Computed values

Q: What does r²SCAN give for the WTiO4(100) surface [Imm2] (8.0 Å thick)?
A: The electron affinity χ is 3.20 eV.

Task: estimate the r²SCAN result for the (100) surface of ScTaO4 [I-4m2] (5.9 Å film).
Answer: electron affinity χ 3.89 eV

Q: What does GGA-PBEsol give for the Mg2SSe(11-20) surface [R-3m] (7.5 Å thick)?
A: The electron affinity χ is 3.66 eV.

Task: estimate the HSE03 result for the KC(100) surface [Immm] (9.3 Å thick).
Answer: electron affinity χ 0.92 eV

Q: What does DFT-LDA give for a free-standing 2D crystal of Ga6Se5S (remark: doubtful)?
A: The electron affinity χ is 3.71 eV.

Q: What does r²SCAN give for a free-standing 2D crystal of SnPtTeSSe2 (remark: doubtful)?
A: The electron affinity χ is 4.48 eV.

Q: What does GGA-PBEsol give for the fergusonite YNbO4(010) surface [C2/c] (5.5 Å thick)?
A: The electron affinity χ is 3.09 eV.

Task: estimate the DFT-LDA result for a sheet of SnO.
Answer: electron affinity χ 2.48 eV

Q: What does RPBE give for the SnGeSi(100) surface [Ima2] (8.2 Å layer with hydrogen surface passivation)?
A: The electron affinity χ is 3.44 eV.

Task: estimate the GGA-PBE result for the rutile-type SiO2(001) surface (8.0 Å thick).
Answer: electron affinity χ 4.19 eV
When SiO2 (amorphous) is measured, the electron affinity is 0.9 eV (300 K, approximate).

Q: What does GGA-PBEsol give for the alpha-NaFeO2-type KBiS2(11-20) surface (6.1 Å thick)?
A: The electron affinity χ is 3.44 eV.

Task: estimate the GGA-PBE result for the α-Sn(110) surface (11.7 Å layer with hydrogen surface passivation).
Answer: electron affinity χ 4.45 eV

Task: estimate the GGA-PBE result for the CdHgZn2S4(010) surface [Cm] (9.9 Å thick).
Answer: electron affinity χ 3.77 eV

Q: What does r2SCAN+rVV10 give for a free-standing 2D crystal of BiSbSeTe2 [P21/m] (1L)?
A: The electron affinity χ is 4.39 eV.

Q: What does r²SCAN give for a (001)-cut slab of CsI (thickness of about 12 Å, with substitution of the outermost Cs by K)?
A: The electron affinity χ is 1.74 eV.

Q: What does PBE0@PBE give for a free-standing 2D crystal of InBr [Cmcm] (1L)?
A: The electron affinity χ is 1.92 eV.

Task: estimate the GGA-PBEsol result for the Ag2CO3(001) surface [P21/m] (9.8 Å thick).
Answer: electron affinity χ 5.02 eV

Q: What does GGA-PBE give for the SnGeSTe(11-20) surface [R3m] (4.1 Å thick)?
A: The electron affinity χ is 3.73 eV.

Task: estimate the r²SCAN result for the (010) surface of Al5PAs3Sb [Imm2] (8.2 Å film).
Answer: electron affinity χ 4.19 eV

Task: estimate the optB88-vdW result for the ZnO(10-10) surface (11.4 Å thick).
Answer: electron affinity χ 4.71 eV
When it is measured, the electron affinity is 4.6 eV ((10-10) face).

Q: What does rVV10 give for a free-standing 2D crystal of HfPt2S6 [P-31m] (1L)?
A: The electron affinity χ is 4.71 eV.

Q: What does DFT-LDA give for the SiSn(100) surface [Pmma] (16.6 Å layer with hydrogen surface passivation)?
A: The electron affinity χ is 3.96 eV.

Q: What does TPSS give for the In2PAs(001) surface [P213] (11.1 Å thick)?
A: The electron affinity χ is 4.29 eV.

Q: What does rSCAN give for the (110) surface of galena (PbS) (8.5 Å thick)?
A: The electron affinity χ is 3.26 eV.
Experimentally, PbS (Fm-3m) has an electron affinity of 4.6 eV (300 K).